First-principles data

At the PET-MAD-S 1.6 (machine-learned potential) level, SnPb7 (space group Pmm2) (at 2 GPa) shows an atomic volume of 38.4 Å³/atom.
As measured, Mo5B2Si (I4/mcm) has a volume of 12.47 Å³/atom (diffraction). At the PBEsol level, Mo5B2Si (space group No. 140) shows an atomic volume of 12.4 Å³/atom.
According to PBEsol, ordered AgSe0.5Te0.5 (space group No. 166) has an atomic volume of 21.6 Å³/atom.
At the Stillinger-Weber (force field) level, Zn2Hg3Se2Te3 (space group No. 160) (+2.4% uniaxial deformation along [11-20]) shows an atomic volume of 29.3 Å³/atom.
At the CHGNet 0.3.0 (machine-learned potential) level, Au2BiAsO8 (space group C2) (+3% uniaxial strain along [100]) shows an atomic volume of 17.0 Å³/atom.
According to SevenNet-l3i5 (machine-learned potential), ordered SnS1.75Te0.25 (space group No. 160) (-1% equibiaxial strain in (0001)) has an atomic volume of 25.4 Å³/atom.
According to PBEsol, SnGe2Te3 (space group I4/mmm) has an atomic volume of 27.5 Å³/atom.
According to PBE, MoTi (space group No. 65) has an atomic volume of 15.9 Å³/atom.
At the PBE level, Pd2Ge (space group No. 194) shows an atomic volume of 15.3 Å³/atom.
According to rigid-ion Morse (force field), ordered Sn0.25Si0.75O2 (space group No. 5) has an atomic volume of 14.8 Å³/atom.
At the PBEsol+D3(BJ) level, β-InSe shows an atomic volume of 28.1 Å³/atom.
According to r2SCAN, RbCa4AsO3 (space group P-6m2) has an atomic volume of 24.5 Å³/atom.